Computed values

InAlNSb (space group P3m1) by GGA-PBE → calculated bandgap energy 0.0 eV
TaW (space group Cmmm) by GGA-PBE → longest W–neighbour distance in the first coordination sphere 2.823 angstrom
YNbNiZn (space group Pm) by GGA-PBE → formation energy from the elements 0.0 eV per atom
MnBr2 (space group P-3m1) by LDA (VWN) (remark: not the ground state) → magnetic moment 1.7 Bohr magnetons per atom
B3P2As (space group I-4m2), +1% uniaxial strain along [100], other dimensions held by r2SCAN+D3(BJ) → electron effective mass m* 0.32 mₑ
cubic Laves phase Au2Pb, +1.2% biaxial strain in the (110) plane by DFT-LDA → V/N 21 A^3/atom [experiment: unstrained Au2Pb (Fd-3m): volume 20.75 Å³/atom (diffraction)]
BSbO4 (space group I41/amd) by HSE06@PBE → calculated bandgap energy 3.4 eV
Sr2ZrRuO6 (space group I4/m) by optB86b-vdW (remark: doubtful: it includes the strain energy of another functional's geometry) → formation energy from the elements -2.8 eV per atom
GaAl4As4P (space group R3m) by revPBE+D3(BJ) → calculated smallest valence-to-conduction band gap at the same k-point 1.363 eV
Nb4AsP3 (space group C2), -1% biaxial strain in the (010) plane by GGA-PBEsol (remark: doubtful) → density of states N(E) averaged over approximately EF ± 0.2 eV 0.126 states/eV per atom
CdZnSe2 (space group P-3m1), on the lattice of CdZnTe2 by optB88-vdW → harmonic mean of the directional hole effective masses 1.631 mₑ
RbKNb2O6 (space group P4/mmm), -1.6% uniaxial strain along [001] by B3LYP → calculated smallest valence-to-conduction band gap at the same k-point 3.193 eV